a (101)-oriented L10 NiZn surface (P4/mmm) (no spin) was studied in DFT (PBE), where its work function equals 4.8 eV.
Within DFT (PBEsol), Ba2MgZn2 (P4/mbm) is found to have a formation energy of -0.1 eV per atom.
Within HSE06 hybrid DFT, Cs<sub>3</sub>(HF<sub>2</sub>)<sub>2</sub>I (Amm2) is found to have a computed band gap of 4.5 eV.
a (111)-oriented tau-Co<sub>23</sub>B<sub>6</sub> surface was studied in PET-MAD, where its adsorption energy of whole N2 by a learned potential, which relaxed the structures equals -1.07 eV.
Within r2SCAN meta-GGA, LaRh<sub>6</sub>InGe<sub>3</sub> (P-6m2) is found to have a volume of 17 Å³ per atom.
L12 Fe<sub>3</sub>Ga was studied in r2SCAN meta-GGA, where its volume equals 12 Å³ per atom. Experiment gives it a volume of 12.67 Å³/atom (diffraction).
Within r2SCAN+rVV10, CdP2H6I2 (C2/m) is found to have a volume of 19 Å³ per atom.
Within HSE06 hybrid DFT, Li2SiS3 (Cmc21) is found to have a computed least direct gap of 4.35 eV.
a (111)-oriented NbSnSb surface (Fmmm) was studied in r2SCAN+rVV10, where its work function equals 4.2 eV.
La2Ni2GaGe3 (Amm2) was studied in DFT-LDA, where its formation energy equals -0.8 eV per atom.
AgGaP<sub>2</sub>S<sub>6</sub> (C2) was studied in HSE06 hybrid DFT, where its computed band gap equals 1.9 eV.
Li<sub>2</sub>La<sub>2</sub>Ge<sub>3</sub> (Cmcm) was studied in DFT (PBE), where its density equals 5.53 g/cm³, its energy above competing phases equals -9 meV/atom, its cohesive energy equals 4.00 eV/atom and its states at Fermi level equals 0.19 per eV per atom.
InOOH-type scandium oxide hydroxide was studied in r2SCAN+rVV10, where its computed band gap equals 5.0 eV.
Within r2SCAN meta-GGA, AcIr3B2 (P6/mmm) is found to have a density of 15.88 g/cm³, a cohesive energy of 6.80 eV/atom and a states at Fermi level of 0.37 per eV per atom.
Al2O3: α-Al2O3 with 1 N added and 3 O removed, in charge state +1, structure c967f7 was studied in PBEsol, where its energy from the start equals -0.21 eV.
stishovite (silicon(IV) oxide) (P4<sub>2</sub>/mnm) was studied in HSE06 hybrid DFT, where its computed band gap equals 7.7 eV. As measured, SiO2 (P42/mnm) has an optical gap of 8.75 eV (single crystal, 290 K, optical absorption threshold).